[PBE] orthorhombic yttrium aluminum nitride (YAl3N4) [Cmmm, orthorhombic]: lattice parameter a = 6.143 Å, lattice parameter b = 8.575 Å, c-axis lattice parameter = 3.082 Å, volumetric mass density = 4.620 g/cm³, average nearest-neighbor distance ⟨dNN⟩ = 2.094 Å, Al–neighbour distance averaged over the 6 closest atoms = 2.130 Å
[HSE06@PBE] monoclinic WSeS (tungsten sulfoselenide) [C2/m, monoclinic], two-dimensional crystal, 2-layer: CBM depth below vacuum = 3.39 eV
[PBE] güggenite (Cu2MgO3), (010)-oriented surface, 4.8 Å thick layer: surface energy γ = 1.25 J m-2
[TPSS] orthorhombic ordered W0.5Mo0.5 [Amm2, orthorhombic]: average DOS within approximately ±0.4 eV of the Fermi level = 0.552 states/eV per atom
[PBEsol] tetragonal ordered CdS0.4Se0.4Te0.2(100) surface [I-4m2, tetragonal], 4.3 Å thick layer: CBM depth below vacuum = 3.80 eV
[PBEsol] TiTaS2 [Imm2], (100) surface, 9.8 Å film: calculated VBM–CBM gap = 0.00 eV
[PBE] orthorhombic intermetallic YNi2Rh3 [Cmmm, orthorhombic]: volume per atom = 15.8 Å³/atom
[r²SCAN+rVV10] orthorhombic Sn2AsBr [Pmn21, orthorhombic], two-dimensional crystal, 2-layer: CBM depth below vacuum = 4.71 eV
[PBE] Mg2ZnO3 [Immm], (001) surface, 4.5 Å film: surface energy γ = 2.16 J m-2
[PBE] In3Al5P8 [Cm], Sb substituting for P (site 8 of 8), 1 in 16 (remark: doubtful: it includes the strain energy of another functional's geometry): substitution energy E_sub = 1.10 eV
[r²SCAN] rhombohedral ordered InAl0.5Ga0.5O3 [R3, rhombohedral] (remark: doubtful): hole effective mass (harmonic mean over directions) = 1.801 m0
[LDA] rutile VO2 [P42/mnm], (100) surface, 9.1 Å film: average nearest-neighbor distance ⟨dNN⟩ = 1.810 Å, distance between the top and bottom atomic planes of the slab = 8.693 Å
[PBE+D3] rock-salt barium telluride(110) surface [Fm-3m, cubic], 7.5 Å thick layer: ionization potential (IP) = 3.01 eV [experiment: BaTe (cubic, Fm-3m): ionisation energy = 4.8 eV (298 K, photoelectric threshold)]
[LDA] γ-SnF2 [P41212], (001) surface, 8.2 Å film: CBM depth below vacuum = 2.50 eV
[PET-OMAD-S (machine-learned potential)] rhombohedral InGa3PBi3 [R3m, rhombohedral]: elastic modulus C44 = 16.37 GPa, maximum zone-centre phonon frequency ω_max of the modelled cell = 286.4 1/cm, Hill-averaged Poisson ratio = 0.326, longitudinal sound speed in the polycrystalline material = 3.162 km/s, S-wave velocity of the polycrystalline material = 1.608 km/s, θD^el = 173.1 K
[PBE] TiZr2N3 [P-3m1], neutral N vacancy (next to 6 Zr), 24-atom cell, from the pure elements: formation energy E_f = 3.21 eV
[PBE] AgCuNiSn [F-43m], (110) surface, 4.4 Å film: average DOS within approximately ±0.2 eV of the Fermi level = 0.634 states/eV per atom
[Stillinger-Weber (force field)] rhombohedral ordered HgS0.2Se0.4Te0.4 [R3m, rhombohedral]: volume per atom = 29.6 Å³/atom
[PBEsol] rhombohedral ordered AlP0.5Sb0.5 [R3m, rhombohedral]: calculated VBM–CBM gap = 0.36 eV
[PBE] Th2S3-type titanium(III) oxide: formation energy per atom = -2.87 eV per atom [experiment: Ti2O3 (β, R-3c): formation enthalpy = -1520.9 kJ/mol (298 K)]
[HSE06@PBE] trigonal Cd2PI(11-20) surface [P3m1, trigonal], 8.7 Å thick layer: ionization potential (IP) = 5.75 eV
[PBE] M-yttrium tantalate: volume per atom = 12.6 Å³/atom [experiment: YTaO4 (P2/c): volume = 12.25 Å³/atom (diffraction)]
[CHGNet 0.3.0 (machine-learned potential)] olivine lithium iron arsenate [Pnma, orthorhombic] (remark: not the ground state): θD^el = 331.3 K
[GLLB-SC] monoclinic ordered BiSbS1.5Te1.5 [Cm, monoclinic], two-dimensional crystal, 1 ML: calculated direct band gap = 1.631 eV